DFT results

* rock-salt InP [Fm-3m]: PBEsol volume per atom 20 Å³/atom; vs expt.: InP (F-43m): volume = 25.41 Å³/atom (diffraction)
* cobalt aluminate [No. 227]: r2SCAN volume per atom 9 Å³/atom
* O₃S₃W₂ [No. 35], at p = 4 GPa: PET-OMAD-S (machine-learned potential) volume per atom 19 Å³/atom
* niobium tungsten vanadium oxide NbWV₂O₈ [No. 35], (100) in-plane biaxial strain of +1.2%: PBEsol volume per atom 11 Å³/atom
* Cd₅S₅SeZn [No. 3], ε_[001] = -3%, uniaxial: Stillinger-Weber (force field) volume per atom 24 Å³/atom
* vacancy-ordered double perovskite cesium tin(IV) iodide: WC volume per atom 43 Å³/atom; vs expt.: volume = 43.67 Å³/atom (293 K, diffraction)
* zirconium nitride [No. 187]: PET-OMat-S (machine-learned potential) volume per atom 12 Å³/atom; vs expt.: ZrN (Fm-3m): volume = 11.99 Å³/atom (diffraction)
* Cd₃SSeTe [No. 9]: PET-OMat-S (machine-learned potential) volume per atom 31 Å³/atom